Calculated properties

DFT-PBEsol run on NiRuSe₄ (P2₁/c) finished: calculated Eg = 0.00 eV
DD-r²SCANH with spin-orbit coupling run on CuMg₂InS₄ (I4̄2m) finished: calculated Eg = 2.87 eV
HSEsol run on YAgTe₂ (P4̄2₁m) finished: calculated Eg = 1.45 eV
DFT (r2SCAN) run on Ti₂CH (R3̄m) finished: calculated Eg = 0.00 eV
DFT (r2SCAN) run on Pd₈InGe₂ (Immm) finished: calculated Eg = 0.00 eV
hybrid DFT (HSE06) run on monoclinic silver monoxide finished: calculated Eg = 1.07 eV [experiment: band gap 0.7 eV (monoclinic)]
DD-RSH-CAM run on Mg₂VN₃ (Cmc2₁) finished: calculated Eg = 3.75 eV
r²SCAN+rVV10 run on ScCoSi (Pnma) finished: calculated Eg = 0.00 eV
DD-r²SCANH with spin-orbit coupling run on monoclinic copper germanium sulphide finished: calculated Eg = 0.95 eV [experiment: band gap 1.59 eV (exciton photoluminescence)]
hybrid DFT (HSE06) run on Cu₂GeSeS₂ (Cc) finished: calculated Eg = 1.09 eV
hybrid DFT (HSE06) run on Ca2Ge (Pnma) finished: calculated Eg = 0.74 eV
hybrid DFT (HSE06) run on Ca₆SnO₈ (Fm3̄m) finished: calculated Eg = 4.92 eV
DFT (r2SCAN) run on Nb₃AuAl₃ (Cmcm) finished: calculated Eg = 0.00 eV
hybrid DFT (HSE06) run on CdAsP (I212121) finished: calculated Eg = 1.15 eV
r²SCAN+rVV10 run on thallium(I) orthoborate (P6₃/m) finished: calculated Eg = 1.55 eV
TASK run on Y₃ScS₆ (R3) finished: calculated Eg = 3.24 eV
r²SCAN+U+rVV10 run on Li₄Co₃Ti₃Sb₂O₁₆ (Cm) finished: calculated Eg = 1.24 eV
hybrid DFT (HSE06) run on scheelite-type strontium chromate(VI) finished: calculated Eg = 3.85 eV [experiment: SrCrO4 (monazite-type, P21/c): band gap 2.45 eV (optical absorption)]
HSEsol run on Sr4Nb2O9 (P21/c) finished: calculated Eg = 4.80 eV
DD-RSH-CAM with spin-orbit coupling run on YSbSe₃ (Pnma) finished: calculated Eg = 1.43 eV
DFT (r2SCAN) run on Ca₂LaRh (Cmcm) finished: calculated Eg = 0.00 eV
DFT (r2SCAN) run on Sr₂LuPaO₆ (P2₁/c) finished: calculated Eg = 3.65 eV
DD-r²SCANH with spin-orbit coupling run on lanthanum orthotantalate (Pbcm) finished: calculated Eg = 4.86 eV
hybrid DFT (HSE06) run on RbBa₂Ta₃O₁₀ (P4/mmm) finished: calculated Eg = 3.45 eV